DFT results

When Hf3C2P (P-3m1) is calculated with HSE12s+SOC, the volume is 14.2 Å³ per atom. We ran MACE-MPA-0 (machine-learned potential) on KBe4Sb3 (P4/mmm) and found that its volume is 21.9 Å³ per atom. We ran DFT-r2SCAN on HfAg2Cl6 (R-3) and found that its volume is 25.1 Å³ per atom. Measurements on CoAs2 (P21/c) find a volume of 15.42 Å³/atom (diffraction). We ran PET-OMAD-S (machine-learned potential) on clinosafflorite (CoAs2) and found that its volume is 15.1 Å³ per atom. When Mn2GeTe4 (I-42m) is calculated with SevenNet-l3i5 (machine-learned potential) (remark: doubtful: it relaxed to a cell whose proportions differ from the given one's by over 8%), the volume is 33.5 Å³ per atom. We ran SCAN+rVV10 on Al2BAs3 (I-4m2) (+1.5% equibiaxial strain in (001)) and found that its volume is 19.9 Å³ per atom. When LiCa (Pm-3m) is calculated with DFT-r2SCAN, the volume is 32.1 Å³ per atom. When Ru2MgB2 (P4/mbm) is calculated with HSE03, the volume is 10.5 Å³ per atom. We ran DFT (LDA) on Hg2Mg2Se3Te (P-4m2) and found that its volume is 27.8 Å³ per atom. When SnMoW (I4/mmm) is calculated with SevenNet-0 (machine-learned potential) (remark: doubtful: it relaxed to a cell whose proportions differ from the given one's by over 8%), the volume is 20.0 Å³ per atom. When Zn3AgKSO3 (Cm) is calculated with DFT-HSE06, the volume is 16.7 Å³ per atom. When MnCeGe (P4/nmm) is calculated with DFT-HSE06, the volume is 19.1 Å³ per atom. When CaLaPtCu (P3m1) is calculated with optPBE-vdW, the volume is 25.8 Å³ per atom. When Mn4TiTa (F-43m) is calculated with DFT-r2SCAN (remark: doubtful), the volume is 13.3 Å³ per atom. As measured, unstrained SnPt3 (Pm-3m) has a volume of 16.00 Å³/atom (diffraction). When L12 SnPt3 (+2% equibiaxial strain in (001)) is calculated with DFT-PBEsol, the volume is 16.3 Å³ per atom. We ran SevenNet-0 (machine-learned potential) on YRu2Cu2C (P4/mmm) and found that its volume is 14.7 Å³ per atom. We ran PET-OMAD-S+D3(BJ) (machine-learned potential) on ordered In0.4Ga0.4Al0.2N (Imm2) and found that its volume is 12.5 Å³ per atom. We ran DFT (LDA) on Au2Sb (Fm-3m) and found that its volume is 21.9 Å³ per atom. We ran PET-OMAD-S (machine-learned potential) on ZnHg2PbS4 (I-42m) and found that its volume is 25.4 Å³ per atom. We ran BEEF-vdW on ordered GaSe0.75S0.25 (Cm) and found that its volume is 26.4 Å³ per atom. When Hf5C (R-3m) is calculated with r2SCAN+D3(BJ), the volume is 19.3 Å³ per atom. When Sc4InY3Te4 (I4mm) is calculated with TM, the volume is 24.9 Å³ per atom. We ran SevenNet-l3i5 (machine-learned potential) on GdAsO4 (I41/amd) and found that its volume is 14.0 Å³ per atom. We ran rev-vdW-DF2 on NiBi2 (C2/m) and found that its volume is 25.0 Å³ per atom. We ran DFT-r2SCAN on Ga2NiRhSr (I-4m2) and found that its volume is 18.6 Å³ per atom. As measured, CdS (F-43m) has a volume of 24.81 Å³/atom (diffraction). When CdS (P3121) is calculated with DFT-r2SCAN, the volume is 21.8 Å³ per atom. When Pd2SrSiSb (I4mm) is calculated with r2SCAN+SOC, the volume is 20.9 Å³ per atom. Experimentally, Nb (Im-3m) has a volume of 18.56 Å³/atom (diffraction). We ran EAM (force field) on omega-Nb (P6/mmm) and found that its volume is 18.5 Å³ per atom. We ran DFT-PBEsol on PtCoSi4 (P4/mmm) (P = 3 GPa) and found that its volume is 13.8 Å³ per atom. When W3Nb (Pm-3n) is calculated with DFT-PBEsol, the volume is 16.4 Å³ per atom. When La3GeS2 (P-3m1) is calculated with r2SCAN+D3(BJ)-ATM+SOC, the volume is 27.3 Å³ per atom. We ran r2SCAN+D3(BJ) on BiNO2F6 (Cmmm) (P = 6 GPa) and found that its volume is 11.8 Å³ per atom.